DFT results

Compound	Symmetry	Method	Bulk modulus [GPa]	lab value
B2 RuAl	Pm$\bar{3}$m, #221	r2SCAN meta-GGA	224	bulk modulus = 208 GPa (polycrystal, experimental column of Table 8)
Mg-Au-Al compound MgAuAl$_4$	C2/m, #12	EAM (force field)	84	-
potassium cobalt selenide (KCoSe$_2$)	R3m, #160	PET-OMat-S (machine-learned potential)	50	-
SnSi3S4Te4	P1	PET-OMAD-S+D3(BJ) (machine-learned potential)	20	-